When a sheet of C is calculated with DFT (PBEsol) (remark: doubtful), the E_vac − E_F is 4.31 eV.
When NbC (Fm-3m) is measured, the work function is 4.1 eV. We ran PW91 on a (001)-oriented surface of rocksalt niobium carbide (Fm-3m, cubic) (9.0 Å film) and found that its E_vac − E_F is 3.62 eV.
When Si_Al in AlGaIn2O6 (P-6m2, hexagonal) (1 in 4) is calculated with DFT (PBEsol), the theoretical largest eigenvalue gap in the neighborhood of the Fermi level is 1.694 eV and the theoretical E_LUMO − E_HOMO is 0.000 eV.
We ran PBE+D3(BJ) on K2AlInTe4 (I-42m) and found that its conduction-band effective mass is 0.31 mₑ.
We ran DFT (PBEsol) on Ga_Sc (q = 0) in Al2GaO6Sc (R3, rhombohedral) (40-atom cell) and found that its theoretical largest eigenvalue gap in the neighborhood of the Fermi level is 4.305 eV and its theoretical E_LUMO − E_HOMO is 4.305 eV.
We ran DFT (LDA) on a two-dimensional crystal of 2H-niobium disulfide (1 layer) and found that its E_vac − E_F is 6.27 eV.
When a (10-10)-oriented surface of Al6As5Sb (P31m, trigonal) (6.1 Å film) is calculated with SCAN (remark: doubtful: it includes the strain energy of another functional's geometry), the surface energy σ is 0.81 J/m2.
We ran SevenNet-l3i5 (machine-learned potential) on La2OS2 (Pnma, orthorhombic) and found that its heat of formation is -2.69 eV/atom.
We ran DFT (LDA) on a two-dimensional crystal of In3SSeTe (Cm, monoclinic) (2 layers) and found that its theoretical E_g^dir is 0.975 eV.
When Bi2BrCd2ClO4 (Pm, monoclinic) is calculated with PBE+D3, the mixing enthalpy with respect to P21/m CdBiO2Cl and P21/m CdBiO2Br is 1.211 meV per atom.
When bulk NOTa (C2/m) is measured, the band gap is 2.03 eV (powder, optical). We ran RPBE on a (100)-oriented surface of NOTa (C2/m, monoclinic) (18.6 Å film) and found that its theoretical electronic band gap is 2.09 eV.
When V_Zn (q = 0) in B2 AuZn (Pm-3m, cubic) (32-atom cell, Au-rich) is calculated with DFT (r2SCAN), the energy of formation is 0.09 eV.
In the lab, undoped TiO2 (phase not stated) shows a band gap of 3.03 eV (0 K, direct). When V_Ti (q = 0) in TiO2 (titanium dioxide) (Fd-3m, cubic) (24-atom cell) is calculated with DFT (LDA), the theoretical largest eigenvalue gap in the neighborhood of the Fermi level is 2.832 eV and the theoretical E_LUMO − E_HOMO is 0.000 eV.
We ran WC on a (11-20)-oriented surface of ordered AlAs0.5Sb0.5 (R3m, rhombohedral) (10.5 Å film) (remark: doubtful: it includes the strain energy of another functional's geometry) and found that its surface energy σ is 0.63 J/m2.
When CuInS2 (I-42d) is measured, the ionisation energy is 5.05 eV. When a (110)-oriented surface of chalcopyrite copper indium sulfide (I-42d, tetragonal) (5.8 Å film) is calculated with DFT (r2SCAN), the ionization energy is 5.33 eV.
We ran DFT (PBEsol) on N_O (4-fold site) in ordered Hg0.5Zn0.5O (R3m, rhombohedral) (7.14% N) and found that its theoretical E_LUMO − E_HOMO is 0.000 eV.